Calculated properties

Crystal; Space group; System; Method; Remark; Result; experiment
TiTa2NbN4; R3m; at 6 GPa; DFT-PBE; -; DOS near EF (about ±0.2 eV) 0.431 states/eV per atom; -
HfMo2; Fd-3m; -; DFT-PBE; -; average volume per atom 18 Å3/atom; volume = 17.97 Å³/atom (diffraction)
PbZnTe2; R3m, no. 160; -; RPBE; -; calculated minimum direct band gap 1.461 eV; -
NbSi6C7; R3m, no. 160; -; SevenNet-0 (machine-learned potential); -; ΔEf -0.2 eV atom⁻¹; -
Sc2AsPO8; I-4m2, no. 119; biaxially strained by -1.5% in the (001) plane; DFT-r2SCAN; -; average volume per atom 11 Å3/atom; -
Ni2GaSb; Pmn21, no. 31; -; DFT-PBEsol; -; calculated band gap 0.0 eV; -
W2MoS6; -; two-dimensional (2D) nanosheet, uniaxial strain of +4.8% parallel to the shortest primitive vector; PET-OMat-S (machine-learned potential); -; "total energy per atom referenced to zero strain 23.16 meV atom⁻¹; uniaxial stress (tension positive) 5.019 N/m"; -
β′-AuZn; -; P = 15 GPa; DFT-PBE; -; "DOS near EF (about ±0.2 eV) 0.220 states/eV per atom; average Fermi velocity 15.46 10⁵ m/s"; -
Cu6SeTe5; Cm, no. 8; -; AM05; -; average volume per atom 23 Å3/atom; -
Ni2Ge; P63/mmc, no. 194; P = 5 GPa; PET-OMat-S (machine-learned potential); -; average volume per atom 12 Å3/atom; -
InGaAlSb3; Imm2, no. 44; -; PET-MAD-S 1.6 (machine-learned potential); -; average volume per atom 31 Å3/atom; -
Na2HgO2; I4/mmm, no. 139; biaxially strained by +0.8% in the (001) plane; DFT (LDA); doubtful; directionally averaged hole effective mass (harmonic mean) 1.709 m₀; -
ordered CuIn0.5Ga0.5O2; P-3m1, no. 164; -; SevenNet-0 (machine-learned potential); -; "C44 13.65 GPa; Poisson's ratio (Voigt–Reuss–Hill average) 0.394; longitudinal wave velocity of the polycrystalline aggregate 5.432 km/s; transverse acoustic velocity vT in polycrystalline form 2.268 km/s; elastic-constant Debye temperature TD 326.6 K"; -
orthorhombic NiGe; Pnma, no. 62; +6.75% shear deformation between [010] and [001]; RPBE; -; calculated band gap 0.0 eV; -
ordered Cs0.25K0.75; Fm-3m, no. 225; -; DFT-r2SCAN; -; average volume per atom 86 Å3/atom; -
Ni2Si; Pnma; +3% uniaxial strain along [100]; DFT-PBEsol; -; "longest Ni bond length in the first coordination shell 2.798 Å; average lateral strain -0.922 %"; -
Si3Ge5; Pmm2; -1.5% biaxial strain in the (100) plane; PET-OMat-S (machine-learned potential); -; "total energy per atom referenced to zero strain 5.363 meV atom⁻¹; average of the two in-plane principal stresses (tension taken as positive) -2.524 GPa"; -
Sc2GaN3; P-3m1; -2.4% uniaxial strain along [11-20]; DFT (LDA); -; wavenumber of the lowest-lying optical phonon at the Brillouin zone centre (negative if imaginary) 94.67 cm-1; -
Sn4Ge4Te9S3; P1; -4.5% uniaxial strain along [100], other dimensions held; HSE06@PBE; -; calculated minimum direct band gap 0.753 eV; -
monoclinic ZrO2; -; -; AM05; -; conduction-band effective mass 1.62 m₀; -
α-Si3N4; P31c; +2.4% uniaxial strain along [11-20], other dimensions held; PBE0@PBE; -; calculated band gap 6.5 eV; unstrained Si3N4 (P31c): optical gap = 5.6 eV (powder, diffuse reflectance edge)
PtPdSi; F-43m, no. 216; -; DFT (LDA); -; "DOS near EF (about ±0.2 eV) 0.459 states/eV per atom; average Fermi velocity 6.359 10⁵ m/s"; -
Rb2Mg2SbBi; P4mm, no. 99; -; PBE+D3(BJ); -; conduction-band effective mass 0.10 m₀; -
Sr2ZrPbO6; P4/mmm, no. 123; same cell size and shape as Sr2TiPbO6; DFT-PBE; -; calculated minimum direct band gap 1.692 eV; -
LiF; -; -; GLLB-SC; -; calculated minimum direct band gap 15.00 eV; band gap = 14.0 eV
double perovskite Ba2CoMoO6; -; -; DFT-PBEsol; -; average volume per atom 13 Å3/atom; volume = 13.22 Å³/atom (diffraction)
orthorhombic RuB2; -; uniaxial strain ∥ [001]: -1%; MACE-MPA-0 (machine-learned potential); -; average volume per atom 9 Å3/atom; unstrained RuB2 (Pmmn): volume = 8.97 Å³/atom (diffraction)
TaRhIrCo; Pmmm, no. 47; -; DFT-PBE; -; "mass per unit volume 15.83 g/cc; mean nearest-neighbor separation 2.699 Å; a 3.785 Å; lattice constant b 3.849 Å; lattice parameter c 3.852 Å; ⟨d⟩ from the Rh site to its 12 NNs 2.707 Å"; -
LiLaPbP2; Pmmm, no. 47; -; DFT-PBE; -; "a 4.080 Å; lattice constant b 4.176 Å; lattice parameter c 6.509 Å; mass per unit volume 6.214 g/cc; mean nearest-neighbor separation 2.703 Å; smallest first-neighbour distance of lanthanum 3.133 Å"; -
rock-salt CaTe; Fm-3m; +1% uniaxial strain along [001]; DFT-r2SCAN; -; "total energy per atom referenced to zero strain 0.800 meV atom⁻¹; uniaxial normal stress (compression negative) 0.812 GPa"; -
LaNdO3; P3m1; -; MACE-MPA-0 (machine-learned potential); without LO-TO splitting; highest phonon wavenumber at q = 0 (without LO–TO splitting) 433 cm-1; -
Bi2CrO6; I-42m, no. 121; -; RPBE; doubtful; conduction-band effective mass 1.46 m₀; -